Calculated properties

Q: What does LDA give for a sheet of SnBiSbTe4 (R-3m) (2 layers)?
A: The calculated E_g (direct) is 0.473 eV.

Q: What does LDA give for the BC8 Si (001) surface (H-terminated 10.0 Å slab)?
A: The calculated E_g (direct) is 0.401 eV.
Experiment gives bulk Si (Ia-3) a band gap of 0.03 eV (far-infrared transmission).

Q: What does r2SCAN give for the orthorhombic O5Ta2 (110) surface (No. 65) (11.0 Å thick film)?
A: The calculated E_g (direct) is 3.317 eV.
Experiment gives bulk O5Ta2 (Amm2) a band gap of 4.0 eV (powder, diffuse reflectance).

Task: estimate the HSE06@PBE result for the rhombohedral Br2CsK (11-20) surface (No. 166) (7.4 Å thick film).
Answer: calculated E_g (direct) 4.622 eV

Task: estimate the HSE06@PBE result for monoclinic AlAs5Ga3In (No. 8).
Answer: calculated E_g (direct) 0.805 eV

Q: What does r2SCAN give for the rhombohedral MgS5Zn4 (11-20) surface (No. 160) (5.8 Å thick film)?
A: The calculated E_g (direct) is 3.238 eV.

Task: estimate the revPBE result for the (100) surface of PbGeSSe (Pmn21) (8.0 Å film).
Answer: calculated E_g (direct) 0.913 eV

Q: What does PBE0@PBE give for the (10-11) surface of ilmenite NaSbO3 (R-3) (18.0 Å film)?
A: The calculated E_g (direct) is 4.207 eV.
When bulk NaSbO3 (ilmenite, R-3) is measured, the band gap is 3.6 eV.

Q: What does revTPSS give for the orthorhombic O4SiTi (100) surface (No. 65) (9.5 Å thick film)?
A: The calculated E_g (direct) is 0.755 eV.

Task: estimate the PBEsol+D3 result for the β-Ga2O3 (100) surface (No. 12) (17.9 Å thick film).
Answer: calculated E_g (direct) 2.220 eV
In the lab, bulk Ga2O3 (β, C2/m) shows a smallest direct gap of 4.9 eV (ARPES).

Q: What does HSE06@PBE give for the zincblende GaP (110) surface (No. 216) (9.7 Å thick film)?
A: The calculated E_g (direct) is 2.410 eV.
In the lab, bulk GaP (F-43m) shows a smallest direct gap of 2.78 eV (E0 end point of the alloy series).

Q: What does r2SCAN give for the orthorhombic CLi (100) surface (No. 71) (10.9 Å thick film)?
A: The calculated E_g (direct) is 3.821 eV.